Relaxed structures from a DFT study of Rh on Al's site in AlSb (F-43m)

They can include metastable forms and reference structures, such as a clean host or a free molecule. Learned potentials proposed many of the starting structures, and made any amorphous part.

A periodic cell (Al26RhSb27), relaxed in r2SCAN+rVV10:
54
Lattice="9.2372 0 -9.2372 0 9.2372 -9.2372 9.2372 9.2372 0" pbc="T T T"
Sb 17.06 17.104 -17.061
Sb 13.872 13.894 -16.942
Sb 10.87 10.581 -16.829
Al 9.253 6.243 -15.423
Al 9.305 12.252 -15.383
Al 15.412 12.351 -15.411
Sb 13.853 10.855 -13.858
Sb 16.944 13.893 -13.87
Sb 13.858 16.961 -13.853
Sb 10.808 7.674 -13.802
Sb 7.718 10.782 -13.822
Sb 10.774 13.897 -13.834
Al 6.157 6.171 -12.313
Al 9.251 9.224 -12.293
Al 6.175 12.331 -12.297
Al 12.302 12.351 -12.297
Sb 16.836 10.55 -10.889
Sb 7.714 7.679 -10.759
Sb 13.8 7.667 -10.808
Sb 4.648 10.781 -10.756
Sb 10.771 10.796 -10.767
Sb 7.701 13.898 -10.776
Sb 13.846 13.887 -10.762
Sb 10.746 4.505 -10.747
Sb 10.648 17.104 -10.654
Al 15.426 6.242 -9.25
Al 15.405 12.238 -9.288
Rh 9.235 0.266 -9.24
Al 9.237 6.099 -9.235
Al 3.047 6.242 -9.217
Al 6.178 9.224 -9.223
Al 12.296 9.221 -9.25
Al 3.08 12.248 -9.175
Al 9.235 12.349 -9.238
Sb 7.73 4.503 -7.721
Sb 4.671 7.673 -7.666
Sb 10.761 7.677 -7.712
Sb 7.704 10.796 -7.704
Sb 13.828 10.776 -7.715
Sb 10.774 13.892 -7.698
Al 6.184 0.067 -6.176
Al 6.19 6.056 -6.193
Al 12.321 6.173 -6.155
Al 9.223 9.223 -6.179
Al 12.3 12.327 -6.174
Al 3.189 9.181 -6.047
Sb 7.666 7.668 -4.675
Sb 4.617 4.586 -4.619
Sb 10.758 10.777 -4.649
Al 6.033 9.168 -3.204
Al 3.058 0.067 -3.055
Al 9.228 6.242 -3.053
Al 9.181 12.244 -3.081
Al 3.042 6.056 -3.046

A periodic cell (Al26RhSb27, atomic moments summing to 1.2 μB), relaxed in r2SCAN+rVV10:
54
Lattice="9.2372 0 -9.2372 0 9.2372 -9.2372 9.2372 9.2372 0" pbc="T T T"
Sb 10.712 10.721 -16.993
Sb 17.012 16.909 -17.002
Sb 13.842 13.858 -16.928
Al 12.294 9.269 -15.414
Al 15.384 12.32 -15.39
Sb 10.787 7.705 -13.86
Sb 7.715 10.78 -13.861
Sb 13.846 10.78 -13.862
Sb 10.784 13.858 -13.867
Sb 13.854 16.954 -13.856
Sb 16.921 13.862 -13.849
Al 9.231 3.092 -12.299
Al 6.162 6.178 -12.312
Al 12.327 6.171 -12.317
Al 9.247 9.236 -12.318
Al 15.407 9.274 -12.306
Al 6.152 12.298 -12.321
Al 12.322 12.322 -12.324
Sb 10.779 4.637 -10.778
Sb 7.702 7.714 -10.771
Sb 13.87 7.708 -10.782
Sb 4.61 10.779 -10.759
Sb 10.787 10.78 -10.782
Sb 7.693 13.827 -10.782
Sb 13.865 13.863 -10.787
Sb 16.989 10.733 -10.731
Sb 10.703 16.912 -10.705
Al 6.18 3.088 -9.241
Al 12.29 3.08 -9.23
Al 3.082 6.146 -9.208
Al 9.238 6.168 -9.235
Al 6.154 9.237 -9.227
Al 12.324 9.237 -9.243
Al 9.239 12.302 -9.235
Rh 9.228 18.445 -9.245
Sb 7.697 4.636 -7.693
Sb 4.612 7.706 -7.687
Sb 10.774 7.715 -7.699
Sb 7.69 10.78 -7.687
Sb 13.869 10.779 -7.711
Sb 10.786 13.825 -7.686
Al 6.203 0.021 -6.196
Al 9.246 3.082 -6.18
Al 12.312 6.173 -6.162
Al 9.23 9.237 -6.151
Al 3.096 3.065 -6.144
Al 0.027 6.144 -6.149
Al 6.154 6.17 -6.149
Sb 4.625 4.618 -4.61
Sb 7.69 7.707 -4.607
Sb 10.762 10.783 -4.61
Al 9.217 6.143 -3.085
Al 3.036 0.023 -3.037
Al 6.157 6.144 -0.021

A periodic cell (Al26RhSb27, charge +2), relaxed in r2SCAN+rVV10:
54
Lattice="9.2372 0 -9.2372 0 9.2372 -9.2372 9.2372 9.2372 0" pbc="T T T"
Sb 10.667 10.692 -17.043
Sb 13.841 13.834 -16.924
Sb 16.941 16.972 -16.934
Sb 13.855 10.795 -13.856
Sb 10.786 13.834 -13.872
Sb 13.854 16.89 -13.856
Sb 10.78 7.716 -13.843
Sb 7.701 10.779 -13.828
Sb 16.923 13.836 -13.842
Al 6.182 6.163 -12.292
Al 9.242 9.24 -12.298
Al 12.305 12.304 -12.309
Sb 10.781 4.648 -10.78
Sb 7.705 7.711 -10.765
Sb 13.848 7.715 -10.778
Sb 4.646 10.779 -10.773
Sb 10.772 10.782 -10.767
Sb 13.868 13.835 -10.79
Sb 7.71 13.859 -10.766
Sb 10.776 16.972 -10.771
Sb 17.033 10.709 -10.678
Al 6.165 3.083 -9.17
Al 3.106 6.155 -9.187
Al 9.236 6.172 -9.238
Al 6.175 9.242 -9.229
Al 12.302 9.237 -9.241
Al 9.237 12.312 -9.236
Rh 9.228 18.365 -9.246
Sb 7.694 4.649 -7.692
Sb 4.632 7.715 -7.692
Sb 10.767 7.707 -7.707
Sb 7.707 10.783 -7.698
Sb 13.83 10.776 -7.7
Sb 10.766 13.856 -7.707
Al 3.076 3.102 -6.162
Al 9.178 3.076 -6.169
Al 12.292 6.158 -6.182
Al 3.07 9.231 -6.167
Al 9.234 9.237 -6.171
Al 6.166 12.305 -6.166
Al 6.127 0.07 -6.123
Al 0.046 6.155 -6.13
Al 6.143 6.167 -6.136
Sb 4.617 4.61 -4.616
Sb 7.698 7.713 -4.626
Sb 10.775 10.777 -4.644
Al 3.114 0.07 -3.109
Al 0.063 3.083 -3.072
Al 6.164 3.105 -3.073
Al 3.098 6.169 -3.093
Al 9.201 6.153 -3.102
Al 6.166 9.23 -3.071
Al 3.068 3.077 -0.061
Al 6.137 6.154 -0.042

A periodic cell (Al26RhSb27, charge -2), relaxed in r2SCAN+rVV10:
54
Lattice="9.2372 0 -9.2372 0 9.2372 -9.2372 9.2372 9.2372 0" pbc="T T T"
Al 12.268 12.313 -18.388
Sb 17.132 16.919 -17.087
Sb 10.724 10.712 -16.96
Sb 13.856 13.885 -16.931
Al 15.514 18.449 -15.502
Al 12.284 9.297 -15.414
Al 9.317 12.324 -15.426
Al 15.37 12.327 -15.378
Al 12.334 15.421 -15.381
Sb 10.789 7.689 -13.87
Sb 7.725 10.788 -13.892
Sb 13.853 10.758 -13.858
Sb 10.79 13.883 -13.855
Sb 16.912 13.891 -13.859
Sb 13.852 17.019 -13.858
Al 12.316 6.163 -12.296
Al 9.246 9.235 -12.337
Al 15.426 9.297 -12.299
Al 6.14 12.261 -12.323
Al 12.338 12.327 -12.337
Al 18.394 12.334 -12.294
Al 9.24 15.382 -12.292
Al 15.372 15.43 -12.331
Al 12.197 18.449 -12.208
Sb 10.771 4.607 -10.771
Sb 7.696 7.717 -10.774
Sb 13.896 7.694 -10.782
Sb 16.983 10.723 -10.762
Sb 10.793 10.776 -10.789
Sb 7.678 13.809 -10.796
Sb 13.851 13.889 -10.784
Sb 4.567 10.781 -10.746
Sb 10.586 16.919 -10.615
Al 15.439 12.318 -9.323
Rh 9.23 0.072 -9.243
Al 9.237 6.158 -9.236
Al 6.13 9.235 -9.225
Al 12.348 9.234 -9.249
Al 9.24 12.304 -9.235
Al 6.208 15.395 -9.222
Al 12.271 15.393 -9.24
Sb 7.701 4.607 -7.703
Sb 4.587 7.694 -7.687
Sb 10.78 7.719 -7.7
Sb 7.683 10.776 -7.683
Sb 13.908 10.781 -7.728
Sb 10.804 13.803 -7.668
Al 6.162 6.159 -6.168
Al 9.241 15.379 -6.177
Al 9.23 9.234 -6.134
Al 12.347 12.262 -6.138
Sb 4.623 4.611 -4.607
Sb 7.688 7.69 -4.6
Sb 10.75 10.79 -4.581

A periodic cell (Al26RhSb27, charge -2, atomic moments summing to 1.3 μB), relaxed in r2SCAN+rVV10:
54
Lattice="9.2372 0 -9.2372 0 9.2372 -9.2372 9.2372 9.2372 0" pbc="T T T"
Al 12.303 12.261 -18.403
Al 15.442 15.458 -18.421
Sb 17.039 17.073 -17.043
Sb 10.819 10.68 -16.886
Sb 13.865 13.871 -16.949
Al 9.306 12.26 -15.403
Al 15.389 12.333 -15.39
Al 12.324 15.381 -15.388
Al 18.421 15.46 -15.442
Al 15.425 18.442 -15.425
Sb 7.691 10.779 -13.86
Sb 13.854 10.79 -13.857
Sb 16.95 13.869 -13.864
Sb 10.781 7.679 -13.849
Sb 10.764 13.87 -13.848
Sb 13.862 16.933 -13.848
Al 12.29 6.124 -12.289
Al 9.24 9.233 -12.322
Al 6.172 12.319 -12.297
Al 12.321 12.333 -12.323
Al 18.409 12.257 -12.305
Al 15.397 15.378 -12.315
Al 9.292 15.457 -12.274
Al 12.285 18.442 -12.286
Sb 10.766 4.543 -10.767
Sb 7.708 7.685 -10.766
Sb 13.85 7.68 -10.782
Sb 16.895 10.663 -10.821
Sb 4.609 10.777 -10.777
Sb 10.775 10.788 -10.774
Sb 7.699 13.898 -10.777
Sb 13.848 13.869 -10.761
Sb 10.665 17.071 -10.675
Al 15.411 12.256 -9.303
Al 12.267 15.459 -9.289
Rh 9.241 0.204 -9.234
Al 9.238 6.107 -9.236
Al 6.152 9.232 -9.234
Al 12.322 9.232 -9.238
Al 9.237 12.347 -9.237
Sb 7.708 4.543 -7.706
Sb 4.623 7.679 -7.693
Sb 10.77 7.679 -7.704
Sb 7.699 10.788 -7.699
Sb 13.86 10.78 -7.693
Sb 10.776 13.895 -7.696
Al 6.183 6.122 -6.184
Al 9.236 9.232 -6.153
Al 12.308 12.327 -6.168
Al 3.112 9.237 -6.123
Sb 4.623 4.616 -4.61
Sb 7.692 7.679 -4.626
Sb 10.784 10.78 -4.616
Al 6.121 9.235 -3.118

A periodic cell (Al26RhSb27, charge -4), relaxed in r2SCAN+rVV10:
54
Lattice="9.2372 0 -9.2372 0 9.2372 -9.2372 9.2372 9.2372 0" pbc="T T T"
Al 12.257 12.23 -18.397
Al 15.434 15.435 -18.376
Sb 10.648 10.645 -17.059
Sb 13.831 13.824 -16.97
Sb 16.975 17.038 -16.997
Al 12.248 9.329 -15.472
Al 9.31 12.228 -15.457
Al 18.364 15.445 -15.452
Al 15.356 12.314 -15.373
Al 12.309 15.327 -15.401
Al 15.387 18.379 -15.401
Sb 10.764 7.696 -13.907
Sb 13.847 10.722 -13.869
Sb 7.671 10.77 -13.881
Sb 10.742 13.824 -13.882
Sb 16.945 13.84 -13.856
Sb 13.838 16.868 -13.847
Al 12.345 12.318 -12.362
Al 12.293 6.183 -12.305
Al 9.237 9.232 -12.346
Al 15.444 9.315 -12.271
Al 18.385 12.248 -12.289
Al 6.176 12.332 -12.301
Al 15.395 15.342 -12.319
Al 9.34 15.44 -12.274
Al 12.281 18.382 -12.304
Sb 10.778 4.567 -10.794
Sb 7.7 7.681 -10.783
Sb 13.892 7.692 -10.772
Sb 4.593 10.773 -10.804
Sb 10.782 10.788 -10.789
Sb 13.856 13.847 -10.763
Sb 7.7 13.919 -10.776
Sb 17.014 10.677 -10.702
Sb 10.665 17.065 -10.704
Al 12.248 15.457 -9.358
Al 15.431 12.251 -9.328
Al 9.236 6.104 -9.243
Al 6.133 9.231 -9.246
Al 12.336 9.23 -9.243
Rh 18.416 9.217 -9.241
Al 9.237 12.353 -9.243
Sb 7.684 4.57 -7.698
Sb 4.572 7.695 -7.718
Sb 10.777 7.677 -7.702
Sb 7.689 10.787 -7.701
Sb 13.873 10.777 -7.688
Sb 10.769 13.925 -7.711
Al 6.173 6.186 -6.184
Al 12.297 12.338 -6.189
Al 9.235 9.232 -6.144
Sb 4.617 4.639 -4.624
Sb 7.706 7.694 -4.586
Sb 10.792 10.782 -4.611

A periodic cell (Al26RhSb27, charge -3, atomic moments summing to 0.7 μB), relaxed in r2SCAN+rVV10:
54
Lattice="9.2372 0 -9.2372 0 9.2372 -9.2372 9.2372 9.2372 0" pbc="T T T"
Al 12.269 12.281 -18.39
Al 15.439 15.409 -18.401
Sb 10.717 10.7 -16.981
Sb 17.058 16.973 -17.04
Sb 13.841 13.855 -16.936
Al 15.46 18.401 -15.451
Al 12.274 9.298 -15.426
Al 9.311 12.281 -15.43
Al 15.366 12.321 -15.369
Al 12.319 15.38 -15.381
Al 18.414 15.404 -15.425
Sb 10.774 7.685 -13.879
Sb 13.851 10.743 -13.856
Sb 7.699 10.775 -13.88
Sb 10.764 13.857 -13.857
Sb 16.927 13.862 -13.842
Sb 13.849 16.952 -13.849
Al 12.306 6.171 -12.293
Al 9.243 9.233 -12.335
Al 15.43 9.297 -12.282
Al 6.159 12.295 -12.307
Al 12.339 12.323 -12.34
Al 18.395 12.292 -12.282
Al 9.3 15.417 -12.262
Al 15.384 15.392 -12.315
Al 12.244 18.409 -12.248
Sb 10.774 4.593 -10.773
Sb 7.697 7.707 -10.766
Sb 13.895 7.687 -10.767
Sb 4.58 10.779 -10.768
Sb 10.787 10.778 -10.781
Sb 7.688 13.864 -10.779
Sb 13.855 13.866 -10.768
Sb 16.982 10.712 -10.739
Sb 10.638 17.004 -10.643
Al 15.433 12.287 -9.314
Al 12.26 15.418 -9.294
Rh 9.21 0.073 -9.223
Al 9.239 6.14 -9.231
Al 6.126 9.236 -9.225
Al 12.344 9.232 -9.239
Al 9.237 12.327 -9.234
Sb 7.697 4.594 -7.695
Sb 4.581 7.687 -7.695
Sb 10.777 7.707 -7.689
Sb 7.687 10.779 -7.685
Sb 13.894 10.775 -7.698
Sb 10.786 13.857 -7.681
Al 6.169 6.169 -6.166
Al 12.325 12.296 -6.155
Al 9.229 9.236 -6.125
Sb 4.62 4.625 -4.607
Sb 7.7 7.685 -4.582
Sb 10.774 10.784 -4.585

A periodic cell (Al26RhSb27, charge -1, atomic moments summing to 0.6 μB), relaxed in r2SCAN+rVV10:
54
Lattice="9.2372 0 -9.2372 0 9.2372 -9.2372 9.2372 9.2372 0" pbc="T T T"
Al 12.3 12.287 -18.399
Sb 17.089 17.008 -17.078
Sb 10.814 10.675 -16.878
Sb 13.868 13.891 -16.934
Al 9.242 6.191 -15.421
Al 9.309 12.295 -15.398
Al 15.389 12.337 -15.391
Al 12.356 9.237 -15.348
Sb 7.724 10.783 -13.857
Sb 13.855 10.8 -13.856
Sb 16.93 13.889 -13.864
Sb 13.857 16.988 -13.855
Sb 10.794 7.682 -13.838
Sb 10.784 13.891 -13.842
Al 6.15 6.181 -12.321
Al 9.248 9.23 -12.312
Al 6.154 12.292 -12.315
Al 12.322 12.336 -12.318
Al 18.41 12.29 -12.306
Sb 10.764 4.557 -10.76
Sb 7.706 7.698 -10.76
Sb 13.849 7.68 -10.794
Sb 16.904 10.651 -10.829
Sb 4.604 10.78 -10.753
Sb 10.785 10.787 -10.777
Sb 7.686 13.847 -10.79
Sb 13.848 13.887 -10.775
Sb 10.616 17.006 -10.641
Al 15.419 12.281 -9.303
Rh 9.243 0.178 -9.234
Al 9.236 6.124 -9.236
Al 6.149 9.23 -9.225
Al 12.323 9.227 -9.247
Al 9.236 12.324 -9.237
Al 6.198 15.432 -9.237
Al 12.274 15.432 -9.234
Sb 7.713 4.557 -7.709
Sb 4.623 7.682 -7.68
Sb 10.767 7.693 -7.711
Sb 7.689 10.787 -7.694
Sb 13.87 10.777 -7.72
Sb 10.786 13.844 -7.683
Al 6.233 0.018 -6.22
Al 6.173 6.112 -6.181
Al 12.327 6.18 -6.15
Al 9.226 9.229 -6.161
Al 12.322 12.292 -6.159
Sb 4.617 4.596 -4.617
Sb 7.679 7.68 -4.638
Sb 10.753 10.783 -4.617
Al 3.061 6.112 -3.055
Al 9.234 6.188 -3.055
Al 6.114 9.231 -3.13
Al 3.006 0.019 -3.015

A periodic cell (Al26RhSb27, charge -1, atomic moments summing to 1.9 μB), relaxed in r2SCAN+rVV10:
54
Lattice="9.2372 0 -9.2372 0 9.2372 -9.2372 9.2372 9.2372 0" pbc="T T T"
Al 12.289 12.289 -18.46
Al 15.401 15.408 -18.449
Sb 10.707 10.715 -17.007
Sb 13.844 13.842 -16.942
Sb 16.95 16.966 -16.95
Al 6.159 9.236 -15.395
Al 12.287 9.274 -15.425
Al 9.256 12.288 -15.423
Al 15.384 12.316 -15.385
Al 12.315 15.379 -15.396
Al 18.45 15.408 -15.401
Sb 10.776 7.705 -13.869
Sb 7.694 10.789 -13.854
Sb 13.853 10.763 -13.858
Sb 10.769 13.842 -13.867
Sb 13.857 16.92 -13.853
Sb 16.938 13.844 -13.845
Al 6.165 6.148 -12.309
Al 12.316 6.178 -12.313
Al 3.079 9.236 -12.312
Al 9.239 9.239 -12.322
Al 15.419 9.274 -12.291
Al 12.325 12.316 -12.327
Al 18.459 12.295 -12.29
Al 9.264 15.409 -12.309
Sb 10.785 4.617 -10.784
Sb 7.706 7.698 -10.77
Sb 13.868 7.707 -10.774
Sb 4.623 10.789 -10.781
Sb 10.778 10.785 -10.776
Sb 13.867 13.844 -10.772
Sb 7.701 13.878 -10.774
Sb 10.762 16.965 -10.758
Sb 16.995 10.725 -10.715
Al 12.313 15.408 -9.257
Al 9.24 6.142 -9.235
Al 6.154 9.239 -9.236
Al 12.321 9.238 -9.233
Al 9.237 12.328 -9.236
Al 15.421 12.295 -9.248
Rh 9.229 18.414 -9.244
Sb 7.693 4.618 -7.687
Sb 4.609 7.706 -7.697
Sb 10.775 7.694 -7.694
Sb 7.698 10.784 -7.694
Sb 13.853 10.79 -7.691
Sb 10.775 13.875 -7.699
Al 3.076 3.099 -6.158
Al 6.163 6.178 -6.157
Al 9.239 9.239 -6.148
Sb 4.621 4.64 -4.616
Sb 7.7 7.706 -4.603
Sb 10.783 10.791 -4.616
Al 6.165 3.099 -3.074

A periodic cell (Al26RhSb27, charge +1, atomic moments summing to 0.6 μB), relaxed in r2SCAN+rVV10:
54
Lattice="9.2372 0 -9.2372 0 9.2372 -9.2372 9.2372 9.2372 0" pbc="T T T"
Sb 16.971 17.002 -16.986
Sb 10.76 10.656 -16.944
Sb 13.852 13.847 -16.93
Al 9.265 6.189 -15.385
Al 9.236 12.29 -15.401
Sb 13.858 10.812 -13.854
Sb 10.786 13.847 -13.857
Sb 13.856 16.914 -13.855
Sb 10.787 7.708 -13.834
Sb 7.705 10.785 -13.831
Sb 16.936 13.85 -13.848
Al 6.173 6.159 -12.3
Al 9.24 9.236 -12.3
Al 12.31 12.318 -12.303
Sb 10.772 4.597 -10.767
Sb 7.71 7.694 -10.765
Sb 13.831 7.702 -10.787
Sb 16.947 10.64 -10.766
Sb 4.643 10.784 -10.769
Sb 10.769 10.788 -10.767
Sb 7.701 13.877 -10.775
Sb 13.862 13.851 -10.773
Sb 10.724 17.001 -10.743
Al 15.382 6.179 -9.265
Rh 9.237 0.01 -9.238
Al 6.174 3.05 -9.213
Al 9.237 6.143 -9.236
Al 3.084 6.191 -9.203
Al 6.174 9.236 -9.233
Al 12.3 9.234 -9.24
Al 3.068 12.287 -9.243
Al 9.235 12.333 -9.239
Sb 7.709 4.597 -7.699
Sb 4.641 7.708 -7.685
Sb 10.767 7.69 -7.707
Sb 7.706 10.788 -7.705
Sb 13.829 10.781 -7.701
Sb 10.77 13.876 -7.702
Al 3.075 3.109 -6.16
Al 6.163 6.141 -6.164
Al 12.305 6.156 -6.17
Al 9.234 9.234 -6.174
Al 6.17 12.318 -6.165
Al 6.149 0.065 -6.145
Al 3.114 9.23 -6.122
Sb 4.618 4.626 -4.616
Sb 7.687 7.701 -4.643
Sb 10.772 10.782 -4.644
Al 3.091 0.065 -3.088
Al 0.018 3.05 -3.065
Al 6.162 3.105 -3.075
Al 3.07 6.142 -3.073
Al 9.214 6.177 -3.097
Al 6.118 9.216 -3.119

A periodic cell (Al63RhSb64, charge -1, atomic moments summing to 0.6 μB), relaxed in r2SCAN+rVV10:
128
Lattice="-12.3163 0 12.3163 0 12.3163 12.3163 -12.3163 12.3163 0" pbc="T T T"
Al -9.287 9.282 0.006
Al -2.98 0.008 2.99
Al -12.308 9.273 3.049
Al -3.058 6.115 3.058
Al -6.155 9.218 3.073
Al -9.18 12.326 3.145
Sb -4.612 4.602 4.615
Sb -7.697 7.68 4.62
Sb -10.756 10.768 4.629
Sb -13.83 13.859 4.609
Al -3.078 9.217 6.146
Al -15.389 9.254 6.15
Al -6.156 0.006 6.16
Al -6.159 6.137 6.157
Al -9.239 9.217 6.168
Al -12.302 12.312 6.154
Al -6.157 12.311 6.159
Al -15.386 15.377 6.152
Sb -7.703 4.601 7.701
Sb -10.775 7.674 7.71
Sb -4.62 7.679 7.694
Sb -13.846 10.78 7.704
Sb -7.694 10.762 7.697
Sb -16.932 13.852 7.71
Sb -10.767 13.857 7.7
Sb -13.85 16.924 7.69
Al -12.315 9.226 9.239
Al -6.161 9.218 9.241
Al -18.489 9.255 9.243
Al -15.389 12.312 9.248
Al -9.229 12.31 9.236
Al -12.306 15.397 9.241
Al -15.398 18.452 9.235
Al -9.334 0.008 9.327
Al -9.257 6.115 9.258
Al -0.008 9.276 9.27
Al -18.492 15.376 9.252
Sb -10.793 4.564 10.791
Sb -13.852 7.687 10.781
Sb -7.706 7.676 10.775
Sb -16.935 10.78 10.788
Sb -10.772 10.768 10.777
Sb -4.617 10.769 10.756
Sb -20.037 13.856 10.805
Sb -13.85 13.861 10.786
Sb -7.689 13.857 10.769
Sb -16.946 16.923 10.781
Sb -10.774 16.95 10.777
Sb -13.868 20.005 10.759
Rh -12.317 0.2 12.315
Al -12.315 6.129 12.317
Al -15.396 9.225 12.316
Al -9.234 9.225 12.318
Al -3.024 9.285 12.307
Al -18.488 12.311 12.331
Al -12.314 12.308 12.317
Al -6.143 12.31 12.303
Al -15.397 15.397 12.326
Al -9.231 15.398 12.306
Al -18.461 18.484 12.326
Al -12.315 18.494 12.316
Al -21.585 15.358 12.385
Sb -13.675 23.168 13.702
Sb -13.838 4.564 13.842
Sb -7.694 10.779 13.845
Sb -10.775 13.86 13.847
Sb -4.595 13.856 13.829
Sb -16.91 20.05 13.843
Sb -16.925 7.676 13.857
Sb -10.778 7.687 13.853
Sb -20.016 10.77 13.876
Sb -13.858 10.769 13.857
Sb -23.052 13.746 13.92
Sb -16.939 13.857 13.864
Sb -20.009 16.948 13.863
Sb -13.856 16.95 13.855
Sb -7.684 16.925 13.852
Sb -10.764 20.006 13.872
Al -12.315 9.226 15.394
Al -6.139 9.256 15.39
Al -15.401 12.309 15.398
Al -9.239 12.312 15.386
Al -24.568 15.368 15.383
Al -18.471 15.407 15.406
Al -12.323 15.396 15.391
Al -6.139 15.377 15.381
Al -21.54 18.488 15.408
Al -15.39 18.5 15.393
Al -9.235 18.453 15.396
Sb -13.856 7.676 16.921
Sb -16.939 10.762 16.934
Sb -10.784 10.781 16.929
Sb -13.864 13.858 16.932
Sb -7.696 13.851 16.925
Sb -10.781 16.923 16.942
Sb -23.081 16.952 16.946
Sb -16.931 16.962 16.931
Sb -20.005 20.046 16.939
Sb -13.847 20.043 16.923
Sb -16.891 23.127 16.897
Sb -19.977 13.873 16.975
Al -9.241 9.256 18.485
Al -12.329 12.312 18.478
Al -21.542 15.408 18.483
Al -15.403 15.408 18.468
Al -9.245 15.376 18.48
Al -24.624 18.484 18.486
Al -18.472 18.496 18.476
Al -12.325 18.482 18.463
Sb -13.876 10.767 20.002
Sb -16.968 13.872 19.975
Sb -10.8 13.858 20.023
Sb -20.014 16.962 20.021
Sb -13.863 16.951 20.005
Sb -23.1 20.045 20.028
Sb -16.939 20.045 20.014
Sb -20.055 23.127 20.054
Al -15.449 12.327 21.489
Al -18.472 15.407 21.544
Al -15.404 18.485 21.543
Al -12.379 15.367 21.566
Al -21.555 18.5 21.557
Sb -13.897 13.754 23.028
Sb -16.935 16.947 23.087
Sb -20.034 20.049 23.106
Sb -23.268 23.167 23.251
Al -15.363 15.357 24.565
Al -18.484 18.483 24.621

A periodic cell (Al63RhSb64, charge +1, atomic moments summing to 0.6 μB), relaxed in r2SCAN+rVV10:
128
Lattice="-12.3163 0 12.3163 0 12.3163 12.3163 -12.3163 12.3163 0" pbc="T T T"
Al -9.246 9.273 0.028
Al -3.07 0.048 3.071
Al -3.073 6.141 3.073
Al -9.239 6.167 3.077
Al -6.143 9.222 3.082
Al -12.291 9.272 3.074
Al -9.19 12.293 3.127
Al -12.32 15.362 3.071
Sb -4.619 4.615 4.612
Sb -7.701 7.699 4.616
Sb -10.765 10.778 4.643
Sb -13.849 13.856 4.641
Al -3.087 9.223 6.139
Al -6.157 0.028 6.159
Al -3.08 3.094 6.166
Al -12.316 6.16 6.162
Al -6.165 6.154 6.152
Al -0.004 6.162 6.156
Al -15.387 9.246 6.168
Al -9.235 9.221 6.174
Al -12.307 12.316 6.179
Al -6.158 12.307 6.159
Al -9.232 15.396 6.17
Sb -7.704 4.615 7.696
Sb -10.782 7.688 7.713
Sb -4.628 7.697 7.688
Sb -13.85 10.779 7.711
Sb -7.705 10.778 7.7
Sb -16.927 13.862 7.706
Sb -10.774 13.865 7.711
Sb -13.852 16.946 7.703
Al -9.246 0.048 9.245
Al -6.151 3.094 9.236
Al -9.245 6.14 9.243
Al -15.391 6.154 9.242
Al -3.084 6.17 9.231
Al -18.465 9.248 9.247
Al -12.316 9.233 9.249
Al -6.176 9.223 9.229
Al -15.387 12.322 9.246
Al -9.243 12.313 9.243
Al -3.123 12.298 9.192
Al -12.314 15.406 9.244
Al -6.168 15.396 9.236
Sb -10.787 4.589 10.784
Sb -13.85 7.685 10.783
Sb -7.714 7.69 10.779
Sb -16.922 10.779 10.783
Sb -10.781 10.777 10.784
Sb -4.642 10.778 10.762
Sb -19.993 13.855 10.784
Sb -13.851 13.867 10.78
Sb -7.709 13.864 10.775
Sb -16.929 16.945 10.779
Sb -10.778 16.953 10.779
Sb -13.857 20.029 10.771
Rh -12.315 0.054 12.318
Al -12.315 6.142 12.318
Al -18.47 6.161 12.319
Al -6.161 6.161 12.309
Al -15.383 9.234 12.317
Al -9.247 9.232 12.319
Al -3.068 9.276 12.285
Al -18.454 12.315 12.325
Al -12.315 12.323 12.317
Al -6.177 12.314 12.307
Al -21.567 15.358 12.31
Al -15.389 15.406 12.318
Al -9.242 15.405 12.314
Al -3.066 15.359 12.319
Al -12.318 18.491 12.314
Sb -13.848 4.589 13.848
Sb -4.639 13.855 13.848
Sb -7.704 16.947 13.85
Sb -13.782 23.177 13.791
Sb -16.919 7.69 13.852
Sb -10.778 7.683 13.854
Sb -19.99 10.778 13.867
Sb -13.848 10.778 13.853
Sb -7.708 10.779 13.852
Sb -23.096 13.731 13.859
Sb -16.922 13.865 13.857
Sb -10.779 13.868 13.853
Sb -20.022 16.918 13.862
Sb -13.853 16.953 13.854
Sb -16.924 20.039 13.855
Sb -10.779 20.028 13.856
Al -12.313 9.232 15.386
Al -6.164 9.249 15.389
Al -15.389 12.314 15.39
Al -9.244 12.321 15.387
Al -18.462 15.396 15.399
Al -12.319 15.405 15.389
Al -6.169 15.408 15.391
Al -21.551 18.474 15.397
Al -15.388 18.49 15.392
Sb -13.852 7.69 16.919
Sb -16.933 10.778 16.927
Sb -10.779 10.779 16.924
Sb -13.858 13.864 16.923
Sb -7.705 13.861 16.927
Sb -23.085 16.921 16.928
Sb -10.783 16.947 16.928
Sb -16.931 16.954 16.934
Sb -20.01 20.021 16.936
Sb -13.854 20.038 16.927
Sb -16.921 23.093 16.926
Sb -19.995 13.871 16.954
Al -9.241 9.249 18.467
Al -12.325 12.314 18.455
Al -15.397 15.396 18.465
Al -9.241 15.408 18.462
Al -18.469 18.488 18.479
Sb -13.871 10.778 19.989
Sb -16.954 13.871 19.996
Sb -10.785 13.856 19.993
Sb -13.862 16.92 20.022
Sb -20.014 16.954 20.017
Sb -23.091 20.038 20.023
Sb -16.929 20.021 20.023
Sb -20.023 23.093 20.027
Al -12.343 9.275 21.559
Al -12.316 15.361 21.562
Al -21.556 18.49 21.56
Sb -13.85 13.737 23.094
Sb -16.925 16.918 23.088
Sb -20.023 20.039 23.096
Sb -23.16 23.178 23.164
